{"compound": "BaSnGe3O9", "space_group": "P-6c2, hexagonal", "method": "rigid-ion Morse (force field)", "volume per atom [Å^3/atom]": 16.0, "measured": "volume 15.04 Å³/atom (diffraction)"}